Computed values

CuRuO4 (Pnc2) by r²SCAN+DMFT at 600 K, paramagnetic -> mass renormalisation factor within DMFT 1.37, DMFT-calculated electronic heat capacity coefficient per f.u. 9.0 mJ/(mol K²), largest single-axis instantaneous local moment from dynamical mean-field theory 1.77 μB, maximum persistent local moment μ_loc (one Cartesian component, paramagnetic DMFT) 0.40 μB, charge gap of the paramagnetic DMFT solution 0.0 eV
CrGa4 (Im-3m) by r2SCAN -> volumetric mass density 6.26 g cm⁻³, energy relative to competing phases -54 meV/atom, cohesive energy of the solid 3.07 eV per atom, density of states at the Fermi energy 0.08 per eV per atom
BiInTe (P21/m), (100) face by r²SCAN+rVV10 -> surface energy 0.2 J/m²
CoH (Fm-3m) by OFR2 -> maximum local magnetic moment 1.21 μB, magnetization 1.15 T, abs((N_↑ − N_↓)/(N_↑ + N_↓)) at EF 53 %, energetic preference for ferromagnetism over the lowest-lying alternative ordering 127 meV per magnetic atom; vs measured: ordered moment 1.3 μB (powder, for Co)